HSE06 gives NiCu₇ (space group I4/mmm, #139) a mean atomic volume of 11.7 A^3/atom.

MACE-MPA-0 (machine-learned potential) gives Pd5Bi (space group Cmme) a lowest Γ-point phonon frequency excluding acoustic modes (imaginary reported as negative) of 49.83 cm⁻¹.

HSE06+D3 predicts that ZrS₂ (zirconium disulfide) (space group P6₃mc, #186) (-1% equibiaxial strain in (0001)) has a mean atomic volume of 23.1 A^3/atom.

PET-OMat-S (machine-learned potential) gives RuCuP (space group F-43m) (remark: without LO-TO splitting) a highest Γ-point phonon frequency of 343 cm⁻¹.

PBEsol predicts that B2SbAs (space group Cm) (+1% uniaxial strain along [100]) has a direction-averaged hole mass mh (harmonic mean) of 0.295 m₀, a strain energy of 1.158 meV per atom and a σ (uniaxial, tension positive) of 2.391 GPa.

PBEsol gives Ru₄NiAl₅ (space group C2/m, #12) a lowest Γ-point phonon frequency excluding acoustic modes (imaginary reported as negative) of 141.1 cm⁻¹.

HSE06 gives KTlC₂O₆ (space group R-3, #148) a calculated energy gap of 3.41 eV.

r2SCAN predicts that C₂N₂Te₃ (space group Pnma, #62) has an average electron effective mass of 0.63 m₀.

HSE12s predicts that V₂CS (space group P6₃/mmc, #194) has a calculated energy gap of 0.00 eV.

r2SCAN gives cubic BaNbO₃ (+1% equibiaxial strain in (111)) a lattice parameter a of 4.115 Å, a calculated density of 6.630 g/cm3, an average nearest-neighbour interatomic distance of 2.225 Å, a shortest Nb–neighbor distance in the first coordination shell of 2.058 Å, a largest Nb–ligand distance in the first coordination shell of 2.058 Å and a strain along the (111) plane normal of -0.849 %. Experiment gives unstrained BaNbO3 (Pm-3m) a = 4.039 Å (diffraction).

LDA predicts that cesium sodium scandium chloride double perovskite (remark: doubtful) has a direction-averaged hole mass mh (harmonic mean) of 1.448 m₀.

r2SCAN gives TaWCo₃Cu (space group R3m, #160) a calculated density of 13.10 g/cm3, an average nearest-neighbour interatomic distance of 2.502 Å, a lattice parameter a of 4.714 Å, a lattice constant c of 11.96 Å and an average of the 16 shortest interatomic distances from the W site of 2.828 Å.

PBEsol predicts that Ca₂Zn₄S₅Te (space group P3, #143) has a calculated direct band gap of 1.839 eV.

PET-MAD-S 1.6 (machine-learned potential) gives RaAg2SiS4 (space group I222) (remark: doubtful: it relaxed to a cell whose proportions differ from the given one's by over 8%) a lowest Γ-point phonon frequency excluding acoustic modes (imaginary reported as negative) of 34.90 cm⁻¹.

MACE-MPA-0 (machine-learned potential) gives VAg₆In (space group P4/mmm, #123) (remark: not the ground state; without LO-TO splitting) a highest Γ-point phonon frequency of 150 cm⁻¹.

WC predicts that NiRh₂Ge₃ (space group P-3m1, #164) (remark: doubtful: it includes the strain energy of another functional's geometry) has a formation energy from the elements of -0.27 eV/atom.

PBEsol gives GaAl₂P₃ (space group P3m1, #156) (ε_[0001] = +0.8%, uniaxial) a mean atomic volume of 20.4 A^3/atom.

r2SCAN predicts that tetragonal chromium monoboride (pressurized to 10 GPa) has a mean atomic volume of 8.0 A^3/atom. As measured, CrB (Cmcm) at ambient pressure has a volume of 8.50 Å³/atom (diffraction).

r2SCAN+D3(BJ)-ATM gives Nb₄Pd₃ (space group P6/mmm, #191) a formation energy from the elements of -0.21 eV/atom.

LDA gives tetragonal zircon BiVO4 (space group I41/amd) (+2.25% uniaxial strain along [001]) a strain energy of 4.844 meV per atom and a σ (uniaxial, tension positive) of 4.974 GPa.

HSE12 gives fcc krypton (remark: doubtful) a direction-averaged hole mass mh (harmonic mean) of 1.989 m₀.

rev-vdW-DF2 predicts that MnSe (manganese selenide) (space group P-3m1, #164) (remark: not the ground state) has a mean atomic volume of 19.8 A^3/atom. In experiments on MnSe (P63mc), the volume is 24.70 Å³/atom (diffraction).

evGW@r2SCAN predicts that Na3Ag3As2 (space group R-3m) (on the lattice of Na3Ag3Sb2) has a calculated energy gap of 0.87 eV.

PBEsol gives Hf₃Pt (space group Pm-3n, #223) a formation energy from the elements of -0.55 eV/atom.

MS1 predicts that rock salt magnesium sulfide has a ΔE relative to the ZB phase of 16.03 meV per atom.

HISS predicts that PbFe4As10O22 (space group P-1) (-0.5% biaxial strain in the (001) plane) (remark: not the ground state) has a largest atomic spin magnetic moment of 4.271 μ_B.

r2SCAN predicts that MnAuSe4 (space group P2/m) (spins up-up-down) has a magnetic moment of 0.21 μB per atom.

r2SCAN predicts that TaNi (space group Pm-3m, #221) has a mean atomic volume of 14.2 A^3/atom.

r2SCANh predicts that Ag15P4S16Cl3 (space group I-43d) (+3% biaxial strain in the (110) plane) has a calculated energy gap of 2.28 eV.

PET-MAD-S 1.6 (machine-learned potential) predicts that Li₂Pb₂Se₃ (space group C2/m, #12) (in the unit cell of Li₂Sn₂Se₃) has a compression modulus of 30 GPa.

r2SCAN predicts that InAlTe2 (space group I4/mcm) (started as C2/c) has a lowest photon energy hν with α ≥ 10 μm⁻¹ of 1.953 eV, a reflectivity at 589 nm of 39.05 %, a refractive index at 589 nm of 4.200, an imaginary part of the refractive index at 589 nm of 0.723, a refractive index at 193 nm of 1.372 and an imaginary part of the refractive index at 193 nm of 2.301.

vdW-DF-cx gives Hf₄TiSe₈Te₂ (space group P3m1, #156) a DOS within ~0.4 eV of EF of 0.283 states/eV per atom.